Simulation summary

chalcopyrite ZnSiAs₂ / Boltzmann equation in r2SCAN+rVV10 / relative coherence contribution to the lattice thermal conductivity at room temperature (BTE, r2SCAN): 0.71 % / ratio of κL in the most conductive direction to that in the least conductive at room temperature (Boltzmann transport, r²SCAN): 1.12 / lattice thermal conductivity along the least conductive direction at room temperature (BTE, r2SCAN): 21.09 W/(m·K) / mean ratio of phonon line width to phonon frequency at room temperature (DFT-BTE, r2SCAN): 0.44 % / lattice thermal conductivity (κxx + κyy + κzz)/3 at room temperature (r2SCAN, BTE): 22.75 W/(m·K) [measured: thermal conductivity = 0.14 W/(cm K) (300 K)]
half-Heusler YPdSb / Boltzmann equation in r2SCAN / relative coherence contribution to the lattice thermal conductivity at room temperature (BTE, r2SCAN): 0.61 % / ratio of κL in the most conductive direction to that in the least conductive at room temperature (Boltzmann transport, r²SCAN): 1.00 / lattice thermal conductivity along the least conductive direction at room temperature (BTE, r2SCAN): 7.14 W/(m·K) / mean ratio of phonon line width to phonon frequency at room temperature (DFT-BTE, r2SCAN): 0.64 % / average κL (r2SCAN, 300 K): 7.14 W/(m·K) [measured: thermal conductivity = 2.4 W/(m K) (300 K, lattice part)]
EuIr₄In₂Ge₄ (space group I4̄2m, No. 121) / Boltzmann equation in r2SCAN / relative coherence contribution to the lattice thermal conductivity at room temperature (BTE, r2SCAN): 4.71 % / mean relative phonon linewidth at room temperature (r2SCAN): 1.8 %
CuMgInTe₃ (space group Cm, No. 8) / Boltzmann equation in r2SCAN / relative coherence contribution to the lattice thermal conductivity at room temperature (BTE, r2SCAN): 0.66 % / ratio of κL in the most conductive direction to that in the least conductive at room temperature (Boltzmann transport, r²SCAN): 1.38 / lattice thermal conductivity along the least conductive direction at room temperature (BTE, r2SCAN): 5.34 W/(m·K) / mean ratio of phonon line width to phonon frequency at room temperature (DFT-BTE, r2SCAN): 1.48 % / average κL (r2SCAN, 300 K): 6.2 W/(m·K)
Ca2ZnN2 (space group I4/mmm) / Boltzmann equation in r2SCAN / relative coherence contribution to the lattice thermal conductivity at room temperature (BTE, r2SCAN): 1.71 % / lattice thermal conductivity anisotropy κ_max/κ_min at room temperature (r2SCAN): 1.4 / smallest principal value of the lattice thermal conductivity tensor at room temperature calculated with the r²SCAN functional: 10.64 W/(m·K) / mean relative phonon linewidth at room temperature (r2SCAN): 1.4 % / lattice thermal conductivity (κxx + κyy + κzz)/3 at room temperature (r2SCAN, BTE): 12.07 W/(m·K)
Cu2SiS3 (space group Cmc21) / Boltzmann equation in r2SCAN / relative coherence contribution to the lattice thermal conductivity at room temperature (BTE, r2SCAN): 1.90 % / ratio of κL in the most conductive direction to that in the least conductive at room temperature (Boltzmann transport, r²SCAN): 1.12 / lattice thermal conductivity along the least conductive direction at room temperature (BTE, r2SCAN): 5.76 W/(m·K) / mean ratio of phonon line width to phonon frequency at room temperature (DFT-BTE, r2SCAN): 2.98 % / lattice thermal conductivity (κxx + κyy + κzz)/3 at room temperature (r2SCAN, BTE): 6.01 W/(m·K) [measured: thermal conductivity = 2.3 W/(m K) (high-temperature form, 300 K)]
Cu2CdSnTeS3 (space group Cm) / Boltzmann equation in r2SCAN / relative coherence contribution to the lattice thermal conductivity at room temperature (BTE, r2SCAN): 2.18 % / lattice thermal conductivity anisotropy κ_max/κ_min at room temperature (r2SCAN): 1.2 / smallest principal value of the lattice thermal conductivity tensor at room temperature calculated with the r²SCAN functional: 3.94 W/(m·K) / mean relative phonon linewidth at room temperature (r2SCAN): 2.8 % / lattice thermal conductivity (κxx + κyy + κzz)/3 at room temperature (r2SCAN, BTE): 4.46 W/(m·K)
BaSO4 (space group Pnma) / Boltzmann equation in r2SCAN / relative coherence contribution to the lattice thermal conductivity at room temperature (BTE, r2SCAN): 38.29 % / ratio of κL in the most conductive direction to that in the least conductive at room temperature (Boltzmann transport, r²SCAN): 1.18 / lattice thermal conductivity along the least conductive direction at room temperature (BTE, r2SCAN): 0.79 W/(m·K) / mean ratio of phonon line width to phonon frequency at room temperature (DFT-BTE, r2SCAN): 7.57 % / average κL (r2SCAN, 300 K): 0.80 W/(m·K) [measured: thermal conductivity = 1.33 W/(m K) (barite, polycrystal, 298 K)]
K₂PtO₂ (space group Immm, No. 71) / Boltzmann equation in r2SCAN / relative coherence contribution to the lattice thermal conductivity at room temperature (BTE, r2SCAN): 1.03 % / ratio of κL in the most conductive direction to that in the least conductive at room temperature (Boltzmann transport, r²SCAN): 8.21 / lattice thermal conductivity along the least conductive direction at room temperature (BTE, r2SCAN): 3.86 W/(m·K) / mean ratio of phonon line width to phonon frequency at room temperature (DFT-BTE, r2SCAN): 1.76 % / lattice thermal conductivity (κxx + κyy + κzz)/3 at room temperature (r2SCAN, BTE): 13.30 W/(m·K)
InO (space group I4/mmm, No. 139) / Boltzmann equation in r2SCAN / relative coherence contribution to the lattice thermal conductivity at room temperature (BTE, r2SCAN): 1.23 % / ratio of κL in the most conductive direction to that in the least conductive at room temperature (Boltzmann transport, r²SCAN): 1.24 / lattice thermal conductivity along the least conductive direction at room temperature (BTE, r2SCAN): 20.37 W/(m·K) / mean ratio of phonon line width to phonon frequency at room temperature (DFT-BTE, r2SCAN): 1.85 % / average κL (r2SCAN, 300 K): 23.56 W/(m·K)
BaPbTeO₆ (space group P312, No. 149) / Boltzmann equation in r2SCAN / relative coherence contribution to the lattice thermal conductivity at room temperature (BTE, r2SCAN): 3.09 % / ratio of κL in the most conductive direction to that in the least conductive at room temperature (Boltzmann transport, r²SCAN): 1.61 / lattice thermal conductivity along the least conductive direction at room temperature (BTE, r2SCAN): 2.74 W/(m·K) / mean ratio of phonon line width to phonon frequency at room temperature (DFT-BTE, r2SCAN): 1.72 % / lattice thermal conductivity (κxx + κyy + κzz)/3 at room temperature (r2SCAN, BTE): 3.85 W/(m·K) / r2SCAN orientationally averaged lattice thermal conductivity κ_lat for 20 nm grains at room temperature: 1.7 W/(m·K)
defect chalcopyrite ZnGa2Te4 (space group I-4) / Boltzmann equation in r2SCAN / relative coherence contribution to the lattice thermal conductivity at room temperature (BTE, r2SCAN): 0.71 % / ratio of κL in the most conductive direction to that in the least conductive at room temperature (Boltzmann transport, r²SCAN): 1.16 / lattice thermal conductivity along the least conductive direction at room temperature (BTE, r2SCAN): 5.44 W/(m·K) / mean ratio of phonon line width to phonon frequency at room temperature (DFT-BTE, r2SCAN): 0.80 % / average κL (r2SCAN, 300 K): 5.72 W/(m·K)
Hf6PtC4 (space group Cmcm) / Boltzmann equation in r2SCAN+rVV10 / relative coherence contribution to the lattice thermal conductivity at room temperature (BTE, r2SCAN): 1.08 % / mean ratio of phonon line width to phonon frequency at room temperature (DFT-BTE, r2SCAN): 0.37 %
MgCd₂Se₃ (space group Imm2, No. 44) / Boltzmann equation in r2SCAN+rVV10 / relative coherence contribution to the lattice thermal conductivity at room temperature (BTE, r2SCAN): 1.63 % / ratio of κL in the most conductive direction to that in the least conductive at room temperature (Boltzmann transport, r²SCAN): 1.35 / κ_lat along the lowest-conductivity axis (T = 300 K, r2SCAN+rVV10): 4.18 W/(m·K) / mean ratio of phonon line width to phonon frequency at room temperature (DFT-BTE, r2SCAN): 1.76 % / lattice thermal conductivity (κxx + κyy + κzz)/3 at room temperature (r2SCAN, BTE): 4.94 W/(m·K)
Sb₈Te₉ (space group R3̄m, No. 166) / Boltzmann equation in r2SCAN+D4 / relative coherence contribution to the lattice thermal conductivity at room temperature (BTE, r2SCAN): 20.00 % / mean relative phonon linewidth at room temperature (dispersion-corrected r2SCAN): 3.5 %
Cu₂GaAlSe₄ (space group I4̄, No. 82) / Boltzmann equation in r2SCAN / relative coherence contribution to the lattice thermal conductivity at room temperature (BTE, r2SCAN): 1.46 % / ratio of κL in the most conductive direction to that in the least conductive at room temperature (Boltzmann transport, r²SCAN): 1.00 / lattice thermal conductivity along the least conductive direction at room temperature (BTE, r2SCAN): 6.78 W/(m·K) / mean ratio of phonon line width to phonon frequency at room temperature (DFT-BTE, r2SCAN): 1.74 % / average κL (r2SCAN, 300 K): 6.79 W/(m·K)
chalcopyrite LiInSe₂ / Boltzmann equation in r2SCAN+rVV10 / relative coherence contribution to the lattice thermal conductivity at room temperature (BTE, r2SCAN): 1.00 % / ratio of κL in the most conductive direction to that in the least conductive at room temperature (Boltzmann transport, r²SCAN): 1.30 / lattice thermal conductivity along the least conductive direction at room temperature (BTE, r2SCAN): 6.06 W/(m·K) / mean ratio of phonon line width to phonon frequency at room temperature (DFT-BTE, r2SCAN): 1.10 % / lattice thermal conductivity (κxx + κyy + κzz)/3 at room temperature (r2SCAN, BTE): 6.67 W/(m·K) [measured: LiInSe2 (Pna21): thermal conductivity = 4.9 W/(m K) (295 K)]
Sr₂MnSbO₆ (space group I4/m, No. 87) / Boltzmann equation in r2SCAN / relative coherence contribution to the lattice thermal conductivity at room temperature (BTE, r2SCAN): 8.94 % / mean ratio of phonon line width to phonon frequency at room temperature (DFT-BTE, r2SCAN): 2.90 %
Cu₂GeO₃ (space group Cmc2₁, No. 36) / Boltzmann equation in r2SCAN / relative coherence contribution to the lattice thermal conductivity at room temperature (BTE, r2SCAN): 15.75 % / ratio of κL in the most conductive direction to that in the least conductive at room temperature (Boltzmann transport, r²SCAN): 1.64 / lattice thermal conductivity along the least conductive direction at room temperature (BTE, r2SCAN): 1.68 W/(m·K) / mean relative phonon linewidth at room temperature (r2SCAN): 4.3 % / average κL (r2SCAN, 300 K): 2.1 W/(m·K)
MgAl₂O₄ (space group P2₁/m, No. 11) / Boltzmann equation in r2SCAN / relative coherence contribution to the lattice thermal conductivity at room temperature (BTE, r2SCAN): 11.91 % / ratio of κL in the most conductive direction to that in the least conductive at room temperature (Boltzmann transport, r²SCAN): 2.32 / smallest principal value of the lattice thermal conductivity tensor at room temperature calculated with the r²SCAN functional: 4.79 W/(m·K) / mean ratio of phonon line width to phonon frequency at room temperature (DFT-BTE, r2SCAN): 3.25 % / lattice thermal conductivity (κxx + κyy + κzz)/3 at room temperature (r2SCAN, BTE): 7.17 W/(m·K) [measured: MgAl2O4 (Fd-3m): thermal conductivity = 15 W/(m K) (ceramic)]
GaAlSb₂ (space group R3m, No. 160) / Boltzmann equation in r2SCAN / relative coherence contribution to the lattice thermal conductivity at room temperature (BTE, r2SCAN): 0.12 % / ratio of κL in the most conductive direction to that in the least conductive at room temperature (Boltzmann transport, r²SCAN): 1.09 / lattice thermal conductivity along the least conductive direction at room temperature (BTE, r2SCAN): 38.55 W/(m·K) / mean ratio of phonon line width to phonon frequency at room temperature (DFT-BTE, r2SCAN): 0.38 % / lattice thermal conductivity (κxx + κyy + κzz)/3 at room temperature (r2SCAN, BTE): 40.86 W/(m·K) / r2SCAN orientationally averaged lattice thermal conductivity κ_lat for 20 nm grains at room temperature: 4.34 W/(m·K)
YBiSe₃ (space group R3m, No. 160) / Boltzmann equation in r2SCAN+rVV10 / relative coherence contribution to the lattice thermal conductivity at room temperature (BTE, r2SCAN): 2.30 % / lattice thermal conductivity along the least conductive direction at room temperature (BTE, r2SCAN): 1.25 W/(m·K) / mean ratio of phonon line width to phonon frequency at room temperature (DFT-BTE, r2SCAN): 1.75 %
Na4PbO4 (space group P-1) / Boltzmann equation in r2SCAN / relative coherence contribution to the lattice thermal conductivity at room temperature (BTE, r2SCAN): 16.01 % / ratio of κL in the most conductive direction to that in the least conductive at room temperature (Boltzmann transport, r²SCAN): 1.27 / smallest principal value of the lattice thermal conductivity tensor at room temperature calculated with the r²SCAN functional: 2.19 W/(m·K) / mean ratio of phonon line width to phonon frequency at room temperature (DFT-BTE, r2SCAN): 3.54 % / lattice thermal conductivity (κxx + κyy + κzz)/3 at room temperature (r2SCAN, BTE): 2.43 W/(m·K)
Sb₂TeSe₂ (space group C2/m, No. 12) / Boltzmann equation in r2SCAN+rVV10 / relative coherence contribution to the lattice thermal conductivity at room temperature (BTE, r2SCAN): 15.61 % / ratio of κL in the most conductive direction to that in the least conductive at room temperature (Boltzmann transport, r²SCAN): 3.02 / mean ratio of phonon line width to phonon frequency at room temperature (DFT-BTE, r2SCAN): 4.74 % / lattice thermal conductivity (κxx + κyy + κzz)/3 at room temperature (r2SCAN, BTE): 0.95 W/(m·K)